Calculations on HfTiZr4Sn4 (P4/m) (on the lattice of HfTiZr4Ga4) with HISS yield a calculated band gap of 0.00 eV.
Calculations on CrMo6Ta (Cm, no. 8) with HSE06 hybrid DFT yield a calculated band gap of 0.00 eV.
With HSE06 hybrid DFT, we obtain for B20 ruthenium monosilicide (uniaxial strain ∥ [110]: +2.4%) a calculated band gap of 0.65 eV. In experiments on unstrained RuSi (P213), the band gap is 0.31 eV (activated resistivity).
Calculations on montroydite (mercuric oxide) (Pnma, no. 62) (uniaxial strain ∥ [010]: -1.6%) with rev-vdW-DF2 yield a calculated band gap of 0.96 eV. In the lab, unstrained HgO (Pnma) shows a band gap of 2.15 eV (300 K).
Calculations on Sb2SnTeSe4 (P1, no. 1) with HSE06 hybrid DFT yield a calculated band gap of 1.55 eV.
Calculations on Al2Au2Ba (P4/nmm, no. 129) with TM yield a calculated band gap of 0.00 eV.
Calculations on BaTiO3 (barium titanate) (I4/m, no. 87) with vdW-DF-C09 yield a calculated band gap of 2.63 eV. Measurements on BaTiO3 (perovskite, P4mm) find a band gap of 3.3 eV (approximate).
With BEEF-vdW, we obtain for MoTa4SSe9 (R3m, no. 160) (ε_biax = -1.2% in the (0001) plane) a calculated band gap of 0.00 eV.
Calculations on Sn4CSi3 (Amm2, no. 38) with DFT-LDA yield a calculated band gap of 0.00 eV.
Calculations on Cu6RhNi (P4/mmm, no. 123) with DFT (PBEsol) yield a calculated band gap of 0.00 eV.
Calculations on Mo2VTi2 (R-3m, no. 166) with HSE12s yield a calculated band gap of 0.00 eV.
Calculations on NbScCa2O6 (Fm-3m, no. 225) with DFT (PBEsol) (remark: doubtful: two programs disagree under PBEsol) yield a calculated band gap of 2.77 eV.
With rVV10, we obtain for C10H12N2O8S2 (P-1) (at 0.5 GPa) a calculated band gap of 3.38 eV.
With TPSSh, we obtain for Si5H10N2Te2 (C2/c, no. 15) (external pressure of 6 GPa) a calculated band gap of 2.58 eV.
With DFT-LDA, we obtain for C4Cl3CoO4Si (R3, no. 146) (external pressure of 4.5 GPa) a calculated band gap of 3.81 eV.
Calculations on CH4N2Se (P4/nmm, no. 129) (external pressure of 1 GPa) with M08-SO yield a calculated band gap of 6.79 eV.